DFT results

| Compound | Symmetry | System | Functional | Remark | Result | observed |
|---|---|---|---|---|---|---|
| Tl₂O₂ClBr | Pmm2, No. 25 | - | MACE-MPA-0+D3(BJ) (machine-learned potential) | - | K_0 22 GPa | - |
| AgIn₄I₅ | R3̄m, No. 166 | - | r2SCAN meta-GGA | - | atomic volume 39 Å³/atom | - |
| VFe5S8 | Pm | -2.4% biaxial strain in the (001) plane, other dimensions held | r2SCAN meta-GGA | - | ⟨d_NN⟩ 2.188 Å; minimum first-shell distance around S 2.123 Å; distance from sulfur to the furthest atom in its first coordination sphere 2.381 Å | - |
| CmPt2 | Fd-3m | at 3 GPa | DFT (PBEsol) | - | magnetic moment 2.3 Bohr magnetons per atom | - |
| RuVCoGa | F4̄3m, No. 216 | at the lattice parameters of RuFeCoGa | r2SCAN meta-GGA | - | magnetic moment 0.3 Bohr magnetons per atom | unstrained RuVCoGa (alloy, Pm-3m): saturation moment per atom = 0.21 μB (5 K, VSM magnetisation isotherm up to 40 kOe) |
| Co4ZnGaN2 | P-6m2 | - | r2SCAN meta-GGA | - | unit-cell parameter a 2.746 Å; lattice constant c 12.30 Å; mass per unit volume 8.246 g/cm³; ⟨d_NN⟩ 2.069 Å | - |
| LaY₂Co₄Ga₂ | C2/m, No. 12 | - | DFT (PBEsol) | - | spin polarisation of the electronic states near the Fermi level -9.55 %; largest on-site spin moment 0.480 μ_B | - |
| CrOCl (chromium(III) oxide chloride) | - | two-dimensional (2D) nanosheet, +1% in-plane uniaxial strain perpendicular to the shortest lattice vector | LAK | - | magnetic moment 1.0 Bohr magnetons per atom | - |
| C₃H₆CrN₂O₆ | P2₁/m, No. 11 | at p = 1 GPa | r2SCAN+rVV10 | - | atomic volume 9 Å³/atom | - |
| Ti₂NbRu₃ | Amm2, No. 38 | - | DFT (PBEsol) | - | atomic volume 15 Å³/atom | - |
| SrZrTeO₆ | P312, No. 149 | - | r2SCAN meta-GGA | - | mass per unit volume 4.990 g/cm³; ⟨d_NN⟩ 2.021 Å; unit-cell parameter a 5.415 Å; lattice constant c 5.273 Å; Zr-site bond length averaged over the 6 nearest neighbours 2.106 Å | - |
| Y₃Au₄As₄ | Immm, No. 71 | - | r2SCAN meta-GGA | - | atomic volume 22 Å³/atom | - |
| C₇H₆N₄Te | P1̄, No. 2 | - | MS-PBEl | doubtful: it includes the strain energy of another functional's geometry | E_f 0.2 eV atom⁻¹ | - |
| Hg₃Mg₃SSe₅ | P3m1, No. 156 | - | HSE06 hybrid DFT | - | atomic volume 27 Å³/atom | - |
| Ga₄Al₄Sb₅As₃ | P3m1, No. 156 | under biaxial strain of -2.25% in the (112̄0) plane | optPBE-vdW | - | E_strain 9.751 meV atom⁻¹; average in-plane stress (σ_xx + σ_yy)/2 (tensile > 0) -2.508 GPa | - |
| TaV₇ | I4/mmm, No. 139 | - | N12 | - | D(E) averaged from about 0.2 eV below to about 0.2 eV above E_F 1.826 states/eV per atom | - |
| Al₆Te₂S | C2/m, No. 12 | - | DFT (PBEsol) | - | atomic volume 21 Å³/atom | - |
| Pd8InSn2 | C2/m | - | rev-vdW-DF2 | doubtful: it includes the strain energy of another functional's geometry | E_f -0.5 eV atom⁻¹ | - |
| C₂HgN₂ | I4̄2d, No. 122 | sheared by +4.5% between the [110] and [001] axes | HSE06+D3 | - | ⟨d_NN⟩ 1.332 Å; minimum first-shell distance around N 1.155 Å; distance from nitrogen to the furthest atom in its first coordination sphere 1.156 Å | - |
| Zr2Te | Cmcm | - | HSE06 hybrid DFT | doubtful: it includes the strain energy of another functional's geometry | E_f -0.6 eV atom⁻¹ | - |
| CBrN | Pmmn | - | r2SCAN+D3(BJ) | - | E_f 0.4 eV atom⁻¹ | formation enthalpy = 33.58 kcal/mol (298 K) |
| AgSbO | Pnma, No. 62 | - | r2SCAN meta-GGA | - | K_0 51 GPa | - |
| AgAuGa2S8 | P-1 | - | DFT-LDA | - | D(E) averaged from about 0.4 eV below to about 0.4 eV above E_F 0.387 states/eV per atom | - |
| Ca₂PdIrIn | Pmmn, No. 59 | Pmmn ordering, 0% unlike pairs | PET-OMat-S (machine-learned potential) | - | E_f -0.6 eV atom⁻¹ | - |
| LaCuP | P6₃/mmc, No. 194 | - | r2SCAN meta-GGA | - | atomic volume 20 Å³/atom | - |
| Ta₂Mo₅ | R3̄m, No. 166 | - | DFT (PBEsol) | - | atomic volume 16 Å³/atom | - |
| MnVCo3Ni3 | Amm2 | - | PET-OMat-S (machine-learned potential) | - | E_f -0.1 eV atom⁻¹ | - |
| C₄H₆Cl₁₀Si₄ | P1̄, No. 2 | at p = 8 GPa | r2SCAN+D3(BJ) | - | unit-cell parameter a 5.573 Å; unit-cell parameter b 7.345 Å; lattice constant c 8.281 Å; mass per unit volume 2.582 g/cm³; ⟨d_NN⟩ 1.600 Å; minimum first-shell distance around H 1.088 Å | C4H6Cl10Si4 (P-1): a = 6.19, b = 8.397, c = 9.041 Å (single crystal, 293 K, single-crystal X-ray diffraction, on the paper's own axes) |
| LiCdBN₂ | I4̄m2, No. 119 | - | r2SCAN meta-GGA | - | atomic volume 15 Å³/atom | - |
| Zn2SSe | R3m | at 4.5 GPa | Stillinger-Weber (force field) | - | atomic volume 20 Å³/atom | - |
| Ho₂CN₂O₂ | P3̄m1, No. 164 | at p = 10 GPa | HSE06 hybrid DFT | - | magnetic moment 1.1 Bohr magnetons per atom | - |
| ZnGeSe | P3m1, No. 156 | - | rev-vdW-DF2 | - | atomic volume 20 Å³/atom | - |